Calculated properties

Formula  Space group  Case  Functional  Remark  Result  observed
La3RhO  Pnma  spin-orbit: if heavy  r2SCAN meta-GGA  -  electrical resistivity of a square nanowire 8 nm wide at 300 K (r2SCAN, with any SOC correction) 319.9 μΩ·cm  -
NdDyBiO4Br  P4mm, tetragonal  -  HSE06 hybrid DFT  4f levels left out  theoretical minimum direct band gap 3.43 eV  -
Ca6MgNiPt  Immm, orthorhombic  -  r2SCAN meta-GGA  -  average interband ε_2 from 800 to 2500 nm 32.7; ⟨σ_abs⟩/V over the 700–1350 nm band for a small sphere in H₂O 6.4 μm² per μm³; ⟨σ_abs⟩/V over the 400–700 nm band for a small sphere in H₂O 45.0 μm² per μm³  -
Mg2Ti3O8  Pmn2_1, orthorhombic  -  r2SCANh  -  theoretical band-gap energy 4.12 eV  -
Bi4CuRh4SnIr3Te3Se8  R3, rhombohedral  temperature: 600, bands: hse06, carriers: electrons, doping: 19  AMSET without the carriers' screening of phonons (r2SCAN's bands fitted to HSE06's, with spin-orbit coupling)  -  thermoelectric power from AMSET for 10¹⁹ electrons/cm³ at 600 K -353 μV K⁻¹; maximum n-type power factor at 600 K (AMSET) 36.3 μW/(cm K²); (S²σ)_max along the best-performing axis (n-type, T = 600 K, AMSET) 39.1 μW/(cm K²); ratio of the maximum n-type power factor along the best axis to the worst-axis power factor at the same carrier concentration (AMSET, 600 K) 1.3; maximum figure of merit zT under electron doping at 600 K using an assumed lattice thermal conductivity 0.93  -
As2Te2Se  P2_1/c, monoclinic  temperature: 600, bands: hse06, carriers: electrons, doping: 19  AMSET without the carriers' screening of phonons (r2SCAN's bands fitted to HSE06's, with spin-orbit coupling)  -  μ_e (AMSET, 600 K) 37 cm2/V·s; second-best-axis μ_n at 600 K computed with AMSET 19 cm2/V·s; fraction of electron scattering due to polar phonons in the pure crystal at 600 K 92 %; polar optical phonon scattering rate of electrons in the pure crystal at 600 K 73.4 per ps; electron mobility at n = 10¹⁹ cm⁻³ and 600 K (AMSET) 32 cm2/V·s; electron conductivity σ_n at 600 K (10¹⁹ electrons/cm³, AMSET) 51 S/cm  -
potassium hyperoxide  Immm, orthorhombic  -  HSE06+D3  -  highest zone-centre vibrational wavenumber from HSE06, excluding the LO shift 1291 cm^-1; HSE06 differential Raman cross section per unit volume of the most intense peak above 50 cm⁻¹ 294.4 10⁻⁹ per cm and steradian; fraction of the total integrated Raman intensity in the strongest peak (HSE06) 63 %; HSE06 Raman efficiency summed over all non-longitudinal modes above 50 cm⁻¹ 468.1 10⁻⁹ per cm and steradian; wavenumber of the most intense Raman band calculated with HSE06 115 cm^-1  KO2 (I4/mmm): highest zone-centre phonon = 1141 cm⁻¹ (300 K, Raman)
Cs4PrDy2BiS8  C2/m, monoclinic  -  r2SCAN meta-GGA  4f levels left out  theoretical band-gap energy 2.47 eV  -
Cu3Sn2Sb  P63/mmc  -  r2SCAN meta-GGA  -  mean atomic volume 18.9 Å^3/atom  -
GeSi2  I4_1/amd, tetragonal  -  r2SCAN+rVV10  -  theoretical band-gap energy 0.62 eV  -
Ti13Co2  P-1, triclinic  -  r2SCAN meta-GGA  -  ΔE_f -0.01 eV/atom  -
CaLaO2  R-3m, rhombohedral  -  r2SCAN meta-GGA  -  ΔE_f -3.06 eV/atom  -
Bi2Mg4O9  P-3c1, trigonal  -  Boltzmann equation in r2SCAN  -  coherence fraction κ_C/(κ_P + κ_C) at 300 K from r2SCAN BTE calculations 5.00 %; highest-to-lowest directional ratio of lattice thermal conductivity κ_l at 300 K obtained by solving the BTE with r2SCAN force constants 1.21; r2SCAN phonon thermal conductivity κ_ph in the direction of poorest heat conduction at 300 K 7.50 W/m-K; r2SCAN BTE mode-averaged phonon linewidth normalized by frequency at 300 K 1.30 %; mean κ_lat at T = 300 K obtained by solving the phonon Boltzmann equation with r2SCAN force constants 8.02 W/m-K  -
CuAu3O6  P1, triclinic  temperature: 900, bands: hse06, carriers: electrons, doping: 19  perturbation theory (r2SCAN)  -  electronic dielectric constant supplied to AMSET 9.7  -
ordered Cd0.8Zn0.2Te  R3m, rhombohedral  -  HSE06+D3  -  theoretical band-gap energy 1.68 eV  Cd0.8Zn0.2Te (alloy, F-43m): optical gap = 1.57 eV (300 K, transmission cut-on energy, optical transmission)
Nb6AuIn  P4/mmm, tetragonal  -  r2SCAN meta-GGA  -  ΔE_f -0.07 eV/atom  -
BaLa2GeTe2  P-3m1  -  HSE06 hybrid DFT  -  theoretical band-gap energy 0.30 eV  -
HgGaAlSiAs4  I-4, tetragonal  -  r2SCAN meta-GGA  -  ΔE_f -0.26 eV/atom  -
RuSbAs  P21/c  temperature: 300  derived from AMSET without the carriers' screening of phonons (r2SCAN's bands fitted to HSE06's, with spin-orbit coupling), and from the phonons' Boltzmann equation (r2SCAN+rVV10)  -  maximum n-type thermoelectric figure of merit at 600 K (κ_L scaled from 300 K) 0.18  -
MgCd2P2  P-3m1, trigonal  -  r2SCAN meta-GGA  -  bulk modulus 66 GPa  -
MoBO3  R-3c, rhombohedral  temperature: 300, mass of: Mo, mass: 45.0  Boltzmann equation in r2SCAN+U, with Mo's mass set to 45  without scattering by spins  b-axis κ_L at 300 K (r2SCAN+U, phonon BTE, one element's mass altered) 44.71 W/m-K; lattice thermal conductivity along the c axis at 300 K (BTE, r2SCAN+U, one element's mass altered) 41.73 W/m-K  -
NiB4O7  Cmcm  -  r2SCAN+U  -  shear modulus μ 148 GPa; Young's modulus E 368 GPa  -
NaScTi7O16  Pmm2, orthorhombic  -  B3LYP, of the electrons alone, at long wavelengths  -  birefringence 0.688; refractive index n 1.931  -
ordered W0.5Mo0.5S2  P-3m1, trigonal  -  HSE06 hybrid DFT  -  theoretical minimum direct band gap 1.86 eV  W0.5Mo0.5S2 (alloy, P63/mmc): smallest direct gap = 1.92 eV (80 K, reflectance)
CsAlSi7P2  P21/m  temperature: 300  Boltzmann equation in PET-MAD, on a structure that the potential relaxed and DFT didn't  -  average lattice thermal conductivity at 300 K from the Boltzmann transport equation with a machine-learned potential 10.77 W/m-K; lattice thermal conductivity along the most conductive direction at 300 K from the Boltzmann transport equation with a machine-learned potential 15.77 W/m-K; lowest directional lattice thermal conductivity at 300 K from the Boltzmann transport equation with a machine-learning interatomic potential 2.78 W/m-K; ratio of maximum to minimum directional lattice thermal conductivity at 300 K from the Boltzmann transport equation with a machine learning interatomic potential 5.66; average isotopically pure lattice thermal conductivity at 300 K (BTE, machine-learning potential) 11.08 W/m-K; mean ratio of phonon linewidth to phonon frequency at 300 K from the Boltzmann equation with MLIP force constants 0.65 %  -
TlLaSe2  Fd-3m, cubic  temperature: 600, bands: hse06, carriers: holes, doping: 19  AMSET without the carriers' screening of phonons (r2SCAN's bands fitted to HSE06's, with spin-orbit coupling)  -  AMSET-predicted Seebeck coefficient α at n_h = 10¹⁹ cm⁻³ and T = 600 K 383 μV K⁻¹; AMSET power factor S²σ at optimal hole doping at 600 K 7.8 μW/(cm K²); (S²σ)_max for hole doping along the highest-PF axis (AMSET, T = 600 K) 7.8 μW/(cm K²); ratio of the maximum p-type power factor along the best axis to the worst-axis power factor at the same carrier concentration (AMSET, 600 K) 1.0; ZT_max (p-type, T = 600 K, κ_ph assumed) 0.35  -
Na9CoSi6O18  R-3  -  r2SCAN+rVV10  -  mean atomic volume 11.2 Å^3/atom  -
LiGaTi2O6  P1, triclinic  -  r2SCAN meta-GGA  -  ΔE_f -2.79 eV/atom  -
Zn2GeSe4  I-42m, tetragonal  -  r2SCAN+rVV10  -  shear modulus μ 24 GPa; Young's modulus E 62 GPa  -
coesite (silicon(IV) oxide)  -  -  r2SCAN meta-GGA  -  maximum zone-center phonon frequency without the nonanalytic correction 1226 cm^-1; fraction of the full-spectrum IR intensity in the strongest line between 770 and 1250 cm⁻¹ 22 %; maximum IR mode intensity (770–1250 cm⁻¹) 569 km/mol per formula unit; summed intensity of all IR-active modes within 770–1250 cm⁻¹ per unit volume 53.69 km/mol per Å³; frequency of the most intense IR-active phonon from 770 to 1250 cm⁻¹ 1069 cm^-1  SiO2 (P42/mnm): highest zone-centre phonon = 966.2 cm⁻¹ (Raman)
Heusler Cu2HfAl  -  (221) face  DFT (PBEsol)  -  vacuum work function 3.90 eV  -
MnIrAl4  Pmmm, orthorhombic  without spin polarization  r2SCAN meta-GGA  -  ΔE_f -0.46 eV/atom  -